Computed values

PBEsol gives Ag3Mo in Pmmm a mean atomic volume of 16.2 A^3/atom. PET-OMat-S (machine-learned potential) gives V2ScYO8 in I-4 a bulk modulus of 147 GPa. r²SCAN+D3(BJ)-ATM gives CdMg2CaO4 in Cmmm ((001) in-plane biaxial strain of +3%) a mean atomic volume of 12.0 A^3/atom. PBEsol predicts that Ni3Nb2Mg in P4/mmm (remark: without LO-TO splitting) has a highest optical phonon frequency at Γ of 290 cm-1. PET-MAD-S 1.6+D3(BJ) (machine-learned potential) gives Cd5MgS6 in Cm a mean atomic volume of 24.5 A^3/atom. LDA predicts that PbSi5C6 in P31m has a computed minimum direct band gap of 2.543 eV. PBEsol predicts that K2RbFrOI2 in I4mm has a computed minimum direct band gap of 1.307 eV. PBEsol predicts that Be2Cd2S3Te in R3m has a me* of 0.20 m₀. N12 predicts that ScSb in P63/mmc (at 1 GPa) has a mean atomic volume of 24.0 A^3/atom. In the lab, ScSb (Fm-3m) at ambient pressure shows a volume of 24.87 Å³/atom (diffraction). r2SCAN gives BaTiO3 (barium titanate) in Amm2 (sheared by +0.75% between the [001] and [010] axes) (remark: without LO-TO splitting) a highest optical phonon frequency at Γ of 546 cm-1. In the lab, unstrained BaTiO3 (Amm2) shows a highest zone-centre phonon of 532 cm⁻¹ (Raman scattering). PET-OMAD-S+D3(BJ) (machine-learned potential) gives GaInTeS2 in Cmc21 an E_form of -0.56 eV atom⁻¹. BLYP gives Ti4ZnC2Sb in P-6m2 (on the lattice of Ti4AuC2Sb) a DOS near EF (about ±0.2 eV) of 0.559 states/eV per atom.